| Formula | Space group | System | Functional | Remark | Result | expt. |
|---|---|---|---|---|---|---|
| Ta14WMo | P4/mmm | - | r2SCAN+D3(BJ)-ATM | - | density of electronic states g(E) within roughly 0.4 eV on either side of the Fermi level 1.156 states/eV per atom | - |
| MgHgPbGeAs4 | C2, no. 5 | - | GAM | - | ΔH_mix relative to MgHgPb2As4 (I-4) and MgHgGe2As4 (I-4) 6.451 meV atom⁻¹ | - |
| Ti3NbRu4 | P4/mmm, no. 123 | neutral B in an interstitial position (B_i), simulation box of 32 atoms | DFT-PBEsol | - | density of electronic states g(E) within roughly 0.4 eV on either side of the Fermi level 0.436 states/eV per atom | - |
| Ti5Si2Bi | Fmmm, no. 69 | Si-site Pb (Pb_Si), substituted fraction x = 1/8 | DFT (LDA) | - | density of electronic states g(E) within roughly 0.4 eV on either side of the Fermi level 1.046 states/eV per atom | - |
| TiSnPt2Se8 | C2/m, no. 12 | neutral Se vacancy (V_Se) (site 4 of 4), 24 atoms per supercell, pure elements as reference | DFT (LDA) | doubtful: it includes the strain energy of another functional's geometry | formation enthalpy 1.22 eV | - |
| Ag8Al(100) surface | I4/mmm, no. 139 | 4.3 Å slab | AM05 | - | calculated E_gap 0.00 eV | - |
| Mg2In7 | P-31m | (0001) surface, 21.9 Å film | DFT-HSE06 | - | calculated E_gap 0.00 eV | - |
| ZnAl2Se4 | I-42m | - | sX-LDA | - | calculated E_gap 2.68 eV | ZnAl2Se4 (I-4): band gap 3.52 eV (13 K, optical energy gap) |
| ErTl | Pm-3m, no. 221 | - | DFT-HSE06 | - | calculated E_gap 0.00 eV | - |
| Au2Ag6Sb | Immm, no. 71 | - | DFT-r2SCAN | - | formation energy from the elements 0.01 eV per atom | - |
| MgSnP | - | (100) film, about 9 Å thick (on the ordered crystal's own axes) | DFT-HSE06 | - | calculated E_gap 0.00 eV | - |
| HfO2 | P42/nmc | (100) surface, 5.3 Å film | PBE0@PBE | doubtful: the cell's symmetry or starting geometry may have kept it from a lower structure | VBM depth below vacuum 6.26 eV | - |
| InGaSeTe | - | I substituting for Se in a sheet, 1 in 9 | DFT-r2SCAN | doubtful | work function 4.19 eV | - |
| Fe2CoPt2Ni | P4mm, no. 99 | - | PET-OMat-S (machine-learned potential) | without LO-TO splitting | ω_max(Γ) 252 cm⁻¹ | - |
| SrMo31 | Fm-3m, no. 225 | - | DFT-PBEsol | - | density of electronic states g(E) within roughly 0.4 eV on either side of the Fermi level 0.622 states/eV per atom | - |
| MgZnTi2O6 | R3, no. 146 | - | PET-MAD-S 1.6+D3(BJ) (machine-learned potential) | - | V/N 10.1 A^3/atom | - |
| Zr2TiGa2(100) surface | P4/mbm, no. 127 | 7.0 Å slab | DFT-PBEsol | - | work function 3.84 eV | - |
| WAlO4 | C2/m, no. 12 | Al-site Pb (Pb_Al), substituted fraction x = 1/6 | DFT-PBEsol | doubtful: two programs disagree under PBEsol | maximum spin magnetic moment on a single atom 0.402 μ_B | - |
| Nb5Al(010) surface | Cmmm, no. 65 | 20.4 Å slab | HSEsol | doubtful: it includes the strain energy of another functional's geometry | surface energy per unit area 2.82 J m-2 | - |
| fluorite-type PtAl2 | Fm-3m, no. 225 | Pt-site Sn (Sn_Pt), substituted fraction x = 1/16 | DFT-PBEsol | - | density of electronic states g(E) within roughly 0.4 eV on either side of the Fermi level 0.365 states/eV per atom | - |
| Ru3RhAl4 | P4/mmm | (110) surface, 6.3 Å film | SOGGA | doubtful: it includes the strain energy of another functional's geometry | surface energy per unit area 2.66 J m-2 | - |
| Ir4Rh3 | I4/mmm | (001) surface, 13.3 Å film | DFT-PBEsol | - | surface energy per unit area 2.73 J m-2 | - |
| LaCr4Cu3O12 | Im-3 | B substituting for O, 1 in 24 | r2SCAN+rVV10 | doubtful | density of electronic states g(E) within roughly 0.4 eV on either side of the Fermi level 0.361 states/eV per atom; spin polarization around the Fermi energy 83.31 %; total spin moment ms of the cell 23 μ_B; maximum spin magnetic moment on a single atom 2.332 μ_B | - |
| Ti4Mo3 | R-3m | (10-11) surface, 11.3 Å film | WC | - | work function 2.66 eV | - |